| Formula | Space group | Case | Functional | Remark | Result | experiment |
|---|---|---|---|---|---|---|
| Cs$_{2}$RbAlCl$_{6}$ | Fm$\bar{3}$m | neutral interstitial Cl (Cl$_{i}$), calculated in a cell of 30 atoms | DFT-LDA | - | calculated max. energy gap near E$_{F}$ 3.281 eV; calculated ε(lowest unoccupied) − ε(highest occupied) 0.588 eV | - |
| GaAl4NAs4 | Cm | - | r2SCAN+D3(BJ)-ATM | doubtful | mean electronic dielectric constant ε$_{∞}$ 8.847; polarization-averaged long-wavelength refractive index 2.974 | - |
| Ba$_{3}$PbV$_{2}$O$_{8}$ | Amm2 | - | HSE06 hybrid DFT | - | highest spin magnetic moment among all atomic sites 0.870 μB | - |
| ordered Al$_{0.75}$Ga$_{0.25}$O | C2 | - | r2SCAN meta-GGA | doubtful | effective mass of electrons 0.87 m_e | - |
| La$_{2}$AuGe | P4/mmm | - | optPBE-vdW | - | electronic DOS in a window of about ±0.4 eV centered on the Fermi energy 0.857 states/eV per atom | - |
| Ba$_{2}$PtSi | Amm2 | Al-on-Si substitution (Al$_{Si}$), 1 of 8 replaced | r2SCAN meta-GGA | - | unit-cell edge length a 4.524 Å; unit-cell edge length b 5.128 Å; unit-cell edge length c 10.92 Å; ⟨d$_{NN}$⟩ (dopant site, 2-fold coordination) 2.477 Å; relative variation of the volume per atom 0.857 % | - |
| 3R-MoS$_{2}$ | R3m | Y-on-Mo substitution (Y$_{Mo}$), 1 of 12 replaced | vdW-DF-cx | doubtful: it includes the strain energy of another functional's geometry | substitution energy 0.8 eV | - |
| TaCo2Al | Fm-3m | Pd substituting for Ta, 1 in 8 | HSE06 hybrid DFT | - | electronic DOS in a window of about ±0.4 eV centered on the Fermi energy 0.223 states/eV per atom; spin polarization ratio near the Fermi energy 34.27 %; net magnetic moment of the simulation cell (spin only) 17 μB; highest spin magnetic moment among all atomic sites 1.458 μB | - |
| CsCl-type TiRu | - | - | r2SCAN meta-GGA | - | mean atomic volume 14 Å³ per atom | volume 14.47 Å³/atom (diffraction) |
| ordered InTe$_{0.25}$Se$_{0.5}$S$_{0.25}$ | - | 2D slab | DFT (PBEsol) | - | heat of formation -0.4 eV/atom | - |
| KHfTe$_{2}$ | R3m | - | BEEF-vdW | - | electronic DOS in a window of about ±0.4 eV centered on the Fermi energy 0.504 states/eV per atom | - |
| Y$_{3}$Rh$_{2}$PdIn$_{3}$ | P$\bar{6}$2m | (10$\bar{1}$0)-oriented surface, t$_{film}$ = 19.4 Å | WC | - | electronic DOS in a window of about ±0.2 eV centered on the Fermi energy 0.686 states/eV per atom | - |
| Al2MnWO8 | Cmmm | (010) surface, 9.7 Å film | PBEsol+DMFT | - | largest long-lived d-shell local moment in the paramagnetic state 2.974 μB; largest equal-time local magnetic moment of any d shell 3.179 μB | - |
| CdAs$_{2}$ | P4$_{1}$2$_{1}$2 | (001)-oriented surface, t$_{film}$ = 15.4 Å | DFT (PBEsol) | - | electron affinity χ 3.5 eV | - |
| Ag$_{2}$CdSiSeTe$_{3}$ | Cm | (010)-oriented surface, t$_{film}$ = 4.4 Å | HSE06 hybrid DFT | - | calculated VBM–CBM gap 2.5 eV | - |
| In6PSb5 | C2 | - | DFT (PBEsol) | - | elastic Debye temperature θ$_{D}$ 204.4 K | - |
| Ba2MgZn3Si4 | P-4m2 | - | PET-OMAD-S (machine-learned potential) | - | shear modulus (VRH average) 39.82 GPa; Hill-averaged Young's modulus 97.90 GPa; C$_{11}$ 99.02 GPa; C$_{12}$ 39.53 GPa; C$_{13}$ 39.73 GPa; C$_{33}$ 106.3 GPa | - |
| TaMoSe$_{4}$ | - | neutral Mo-on-Ta antisite defect (Mo$_{Ta}$) in a sheet, calculated in a cell of 36 atoms | r2SCAN meta-GGA | - | thickness between the outermost atoms 3.321 Å; avg. 1NN radial relaxation around the defect (+ outward, − inward) -0.033 Å; largest displacement of a host atom 0.069 Å | - |
| La2Pd6B | P-3m1 | (0001) surface, 15.9 Å film | HSE06 hybrid DFT | - | electronic DOS in a window of about ±0.2 eV centered on the Fermi energy 0.261 states/eV per atom | - |
| Hf2CoSi2 | C2/m | (010) surface, 5.8 Å film | EV93 | - | calculated VBM–CBM gap 0.0 eV | - |
| ordered In$_{0.4}$Al$_{0.6}$P$_{0.2}$As$_{0.8}$ | Cm | (010)-oriented surface, t$_{film}$ = 8.2 Å | HSE06 hybrid DFT | - | ionisation energy 5.7 eV | - |
| ordered PbS$_{0.625}$Se$_{0.375}$ | P1 | Sb-on-Pb substitution (Sb$_{Pb}$) (site 3 of 8), 1 of 16 replaced | DFT (PBEsol) | - | unit-cell edge length a 4.229 Å; unit-cell edge length b 9.442 Å; unit-cell edge length c 11.12 Å; ⟨d$_{NN}$⟩ (dopant site, 6-fold coordination) 2.828 Å; relative variation of the volume per atom -0.697 % | - |
| Y$_{5}$Ga$_{3}$ | C2/m | neutral vacant Y site (Va$_{Y}$) (site 3 of 4), 32-atom host supercell, Y-rich regime | r2SCAN meta-GGA | - | E$_{f}$ 3.0 eV | - |
| beta2-ThNa2F6(10-10) slab | - | 15.6-Å-thick slab | r2SCAN+SOC | - | ionisation energy 8.2 eV | - |